Calculated properties

Ni₂GeSi (010) surface (#11), 8.5-Å-thick slab; DFT (r2SCAN); work function: 4.80 eV
B2 ZrOs (110) surface, 7.0-Å-thick slab; DFT (r2SCAN); surface energy: 2.64 J/m²
In2GaAlSb4 (I-42m); PET-MAD-S 1.6 (machine-learned potential); shear modulus (Hill average): 23.18 GPa; Young's modulus (Hill average): 59.36 GPa; elastic constant C11: 65.71 GPa; elastic constant C12: 34.65 GPa; elastic constant C13: 34.74 GPa; elastic constant C33: 65.46 GPa
AlInB₂O₆ (#148); AM05; volume: 9.2 Å³ per atom
MoVS₄ (#187), Sc_V defect, substitution level 1/4; PBE+D3(BJ); substitution energy: -0.14 eV
AlSc₄N₅ (#139); PET-OMat-S (machine-learned potential); volume: 11.0 Å³ per atom
beta-gold monoselenide (010) surface, 5.6-Å-thick slab; DFT (PBEsol); work function: 4.82 eV
InGa₂Al₂Sb₅ (#8); DFT (PBE); density: 4.866 g/cm³; mean distance to the nearest neighbour: 2.708 Å; lattice constant a: 23.16 Å; lattice constant b: 4.460 Å; lattice constant c: 6.296 Å; β of the conventional cell: 105.8 °
Al₁₂P₉Sb₂As (#8); DFT (r2SCAN); volume: 22.0 Å³ per atom
Sn₂AsP (#123); DFT (PBE); density of states within about 0.4 eV of the Fermi level: 0.363 states/eV per atom; shear modulus (Hill average): 35.75 GPa; Young's modulus (Hill average): 91.27 GPa; energy of mixing from SnP and SnAs in the Fm-3m structure: 14.04 meV/atom; Poisson's ratio (Hill average): 0.277; longitudinal speed of sound in a polycrystal: 4.343 km/s
2H-tin(IV) sulfide, nanosheet, 4 ML; PBE+D3(BJ); mean distance to the nearest neighbour: 2.585 Å; height between the outermost atoms: 20.42 Å; mean spacing of the layers: 5.817 Å
NaBaPdH3 (P63/mmc); WC; energy of formation: -0.45 eV per atom
AgPAsI (Pmm2); DFT (PBEsol); density of states within about 0.2 eV of the Fermi level: 0.370 states/eV per atom; mean Fermi velocity: 7.023 10⁵ m/s
InGaSe₂ (#164), nanosheet, 2 ML; PBE0@PBE; computed band gap: 2.35 eV
Hf₃SSe₅ (#156), Vac_S (q = 0) defect, 36-site supercell, all Δμ = 0 relative to the elemental phases; DFT (PBE) (remark: doubtful: it includes the strain energy of another functional's geometry); defect formation energy: 4.18 eV
CoNiSi₂ (110) surface (#25), 6.5-Å-thick slab; DFT (r2SCAN); net moment: 0.14 μB per atom
ThPb (11-20) surface (#166), 8.7-Å-thick slab; DFT (PBEsol); density of states within about 0.2 eV of the Fermi level: 0.871 states/eV per atom
hexagonal zinc telluride (11-20) surface (#186), 8.5-Å-thick slab; DFT (PBE); electron affinity: 3.16 eV [experimental value: ZnTe (zincblende, F-43m): electron affinity = 3.53 eV (300 K)]
gamma-TaNO; PW91; computed band gap: 2.25 eV [experimental value: band gap = 2.03 eV (powder, optical)]
Zr₃GeO₈ (#121); DFT (PBEsol); computed widest gap near the Fermi level: 4.037 eV; computed gap between filled and empty levels: 4.037 eV
ZrCuSi2 (P4/nmm), neutral Zr vacancy, 32-atom cell, from the pure elements; DFT (PBEsol); defect formation energy: 4.85 eV
zinc dibromide, nanosheet; hybrid DFT (HSE06); computed band gap: 4.66 eV
Sr2PbO4-type cadmium orthostannate (010) surface, 5.0-Å-thick slab; PBE+D3(BJ); ionization potential: 5.62 eV
B₆P₅N, nanosheet; DFT (PBEsol); mean in-plane Young's modulus of the sheet: 146.9 N/m